Simulation summary

MACE-MPA-0 (machine-learned potential) gives ZrRuNiSi2 in I-4m2 (remark: without LO-TO splitting) a highest zone-center phonon frequency of 450 cm-1.

MACE-MPA-0 (machine-learned potential) predicts that HfZrCN in P-6m2 has a volume of 12.5 Å³/atom.

PBEsol gives NaSnP in P63mc a lattice constant a of 3.867 Å, a lattice constant c of 11.64 Å, a density of 3.806 g/cm³ and a mean distance to the nearest neighbour of 2.712 Å. In experiments on it, a = 3.882, c = 11.68 Å (298 K, powder XRD).

AM05 predicts that TaWMo2Si8 in I-4m2 has a volume of 13.5 Å³/atom.